IrBr3 (iridium bromide) in C2/m, 2D form, 1-layer; r²SCAN+D3(BJ); electron affinity χ 3.90 eV
CaAsTe3 in R-3, 2D form, layer count 2; PBE+D3(BJ); electron affinity χ 4.70 eV
orthorhombic LaScO3 in Pnma, (100) slab, film thickness 11.5 Å; r²SCAN+D3(BJ); electron affinity χ 1.79 eV
GeSb2Te4 in R3m, 2D form, 1-layer; HSE (remark: doubtful); electron affinity χ 4.12 eV
CuPt-ordered InGaAs2 in R3m, (11-20) surface, 4.2 Å film; HSEsol; electron affinity χ 3.48 eV
GaS in P-6m2, sheet, 1 layer; DFT-LDA; electron affinity χ 3.84 eV
In2GaP3 in P3m1, (11-20) surface, 6.1 Å film; PBE+D3; electron affinity χ 4.62 eV
ordered GeSe0.5Te0.5 in P21/m, 2D form, layer count 2; r²SCAN+rVV10 (remark: doubtful: the cells may differ in a second way, such as a distortion that only some of them made, so their differences needn't come from the stated change); electron affinity χ 3.90 eV
BP in P63/mmc, 2D form, layer count 2; DFT-LDA; electron affinity χ 4.94 eV
InAlO3 (indium aluminum oxide) in R3c, (11-20) slab, film thickness 10.3 Å; HSE06@PBE; electron affinity χ 4.47 eV
intermetallic Hf2PtNiSn2 in R3m, (11-20) slab, film thickness 4.4 Å; GGA-PBEsol; electron affinity χ 3.96 eV
In2AlP2As in Cm, (010) slab, film thickness 6.2 Å; r²SCAN; electron affinity χ 4.61 eV
PbZnS2 in Cm, (010) surface, 7.5 Å film; DFT-LDA (remark: doubtful: the cells may differ in a second way, such as a distortion that only some of them made, so their differences needn't come from the stated change); electron affinity χ 3.60 eV
SiO2, (110) slab, about 12 Å thick, with sulfur in place of the outermost oxygen; PBE+D3(BJ); electron affinity χ 4.03 eV
alpha-SnSe in Pnma, sheet, 1 layer; DFT-LDA; electron affinity χ 3.66 eV [lab value: SnSe (orthorhombic (GeS-type, Pnma)): electron affinity 4.03 eV ((100) face, photoemission plus optical absorption)]
Ge5SiAsP5 in Cm, 2D form, layer count 2; PBEsol+D3(BJ) (remark: doubtful); electron affinity χ 4.35 eV
NaCl (sodium chloride), (001) slab, film thickness 8.4 Å; SCAN; electron affinity χ 1.17 eV [lab value: NaCl (Fm-3m): electron affinity 0.8 eV (published photoelectric threshold minus luminescence-excitation gap)]
ZrO2 in Pca21, (100) surface, 10.6 Å film; HSE06@PBE (remark: doubtful: the cells may differ in a second way, such as a distortion that only some of them made, so their differences needn't come from the stated change); electron affinity χ 2.68 eV [lab value: ZrO2 (phase not stated): electron affinity 2.5 eV]
Hf6S10TeSe, 2D form; GGA-PBEsol (remark: doubtful); electron affinity χ 5.15 eV
AlN (aluminum nitride), (11-20) slab, film thickness 6.2 Å; DFT-LDA; electron affinity χ 3.19 eV [lab value: AlN (P63mc): electron affinity 1.9 eV]
rutile TiO2, (001) slab, film thickness 11.7 Å; DFT-LDA; electron affinity χ 4.10 eV [lab value: TiO2 (rutile, P42/mnm): electron affinity 3.9 eV (approximate)]
In3Ga3Se4Te2, sheet; PBE+SOC (remark: doubtful); electron affinity χ 3.84 eV
InGa2Se2S in Cm, 2D form, 1-layer; r²SCAN+rVV10; electron affinity χ 3.86 eV
rutile GeO2 in P42/mnm, (001) slab, film thickness 7.2 Å; GGA-PBE; electron affinity χ 6.35 eV
ordered Cs0.5Rb0.5O in Imm2, (100) slab, film thickness 4.2 Å; GGA-PBE; electron affinity χ 0.98 eV
InGaS3 (indium gallium sulfide) in R3c, (11-20) slab, film thickness 12.9 Å; HSE; electron affinity χ 4.55 eV
4H-Ge in P63/mmc, (0001) slab, H-capped slab of thickness 13.2 Å; r²SCAN; electron affinity χ 3.96 eV
ordered Ge0.125Si0.875 in Cmm2, (010) slab, H-capped slab of thickness 19.0 Å; HSE06@PBE; electron affinity χ 3.70 eV
ordered Sn0.5Ge0.5N in Ima2, (010) slab, film thickness 11.7 Å; GGA-PBE; electron affinity χ 3.84 eV
InAlSb2 in R3m, (11-20) surface, 9.1 Å film; GGA-PBEsol; electron affinity χ 3.96 eV
ordered GeS0.25Se0.75, 2D form; DFT-LDA; electron affinity χ 3.57 eV
ordered InTe0.5Se0.5 in P63mc, 2D form, 1-layer; r²SCAN+D3(BJ) (remark: doubtful); electron affinity χ 4.03 eV